DFT results

| crystal | space group | case | method | remark | result | measured |
|---|---|---|---|---|---|---|
| diamond cubic Si | Fd-3m | C substituting for Si, 6.25% C | DFT (PBE) | - | lattice constant a 5.339 Å; mean distance from the doped site to its 4 nearest neighbours 2.077 Å; change in volume per atom -6.958 % | - |
| Ba3Sr2Ta2Nb2O15 | P3m1 | - | DFT (PBE) | - | mean electron effective mass 0.80 m_e | - |
| Ga3AlP3As | P3m1 | neutral V_Ga defect (next to 3 As and 1 P), 32-atom simulation cell | DFT (PBEsol) | doubtful | net spin moment of the cell 0.445 μB; largest spin moment on one atom 0.120 μB | - |
| titanium vanadium oxide TiVO4 | Cmmm | (100) slab, 6.4 Å slab | DFT (PBEsol) | - | work function 5.5 eV | - |
| TeSe5 | P1 | - | PET-OMAD-S+D3(BJ) (machine-learned potential) | - | highest zone-centre vibration of the computed cell 234.8 cm⁻¹ | - |
| iron boride Fe4B3 | C2/c | (001) slab, 3.7 Å slab | r2SCAN meta-GGA | doubtful | work function 4.5 eV | - |
| rutile-type ZrO2 | - | - | DFT (PBEsol) | - | calculated smallest direct gap 3.469 eV | ZrO2 (monoclinic, P21/c): smallest direct gap = 5.3 eV (electron energy loss spectroscopy) |
| (010)-oriented orthorhombic ZnAs surface | - | 11.0 Å slab | HSE06@PBE | - | calculated band gap 1.3 eV | bulk ZnAs (Pbca): band gap = 0.9 eV (diffuse reflectance) |
| rutile RuO2 | - | neutral N_i defect, 24-atom supercell, Ru-rich conditions | DFT (PBE) | doubtful: it includes the strain energy of another functional's geometry | formation energy 3.9 eV | - |
| Ga2AlPAs2 | Imm2 | (010) surface, 5.9 Å film | r2SCAN meta-GGA | - | calculated band gap 0.6 eV | - |
| gallium aluminum phosphide Ga2AlP3 | P3m1 | (11-20) slab, 7.7 Å slab | DFT (PBEsol) | - | surface energy 0.9 J/m2 | - |
| yttrium scandium indium nitride YSc2In2N5 | Imm2 | (010) slab, 4.6 Å slab | DFT (PBE) | - | electron affinity 2.6 eV | - |
| In4TeSeS2 | Pm | freestanding sheet, 2 monolayers | r²SCAN+D3(BJ) | - | mean electron effective mass 0.21 m_e | - |
| titanium niobium germanide TiNbGe2 | Cmmm | (010) slab, 9.4 Å slab | WC | doubtful: it includes the strain energy of another functional's geometry | surface energy 1.2 J/m2 | - |
| LaBiScAlO6 | R3 | - | MACE-MPA-0+D3(BJ) (machine-learned potential) | - | shear modulus (Hill average) 78.83 GPa; Young's modulus (Hill average) 200.2 GPa; elastic constant C11 283.2 GPa; elastic constant C12 132.5 GPa; elastic constant C13 75.00 GPa; elastic constant C33 206.6 GPa | - |
| lead tin oxide PbSn3O4 | Pmm2 | freestanding sheet, 2 monolayers | MACE-MPA-0+D3(BJ) (machine-learned potential) | - | cleavage energy 0.6 J/m2 | - |